Simulation summary

Within OFR2, C15 NbCr₂ is found to have an average volume per atom of 13.5 Å3/atom. In the lab, it shows a volume of 14.13 Å³/atom (diffraction).
BaMg2O3 in Immm was studied in PBE0, where its computed E_g equals 5.46 eV.